HSE gives TlHgCl3 (space group Pnma) a computed VBM–CBM gap of 3.6 eV. In experiments on it, the band gap is 2.74 eV (single crystal, 292 K, optical absorption edge).

EAM (force field) predicts that Pt6AgAu3Cu4 (space group P1) has a cell volume per atom of 14 A^3/atom.

BEEF-vdW predicts that a neutral Te vacancy defect (site 3 of 4) in Mo3VSe4Te4 (space group P3m1) (calculated in a cell of 36 atoms) (remark: doubtful: the moment doesn't fit the electron count, so bands are partly filled on this k-mesh) has a computed ε(lowest unoccupied) − ε(highest occupied) of 0.000 eV.

GGA-PBEsol gives Ca2La2Ir8As5P3 (space group Imm2) a formation energy per atom of -0.7 eV atom⁻¹.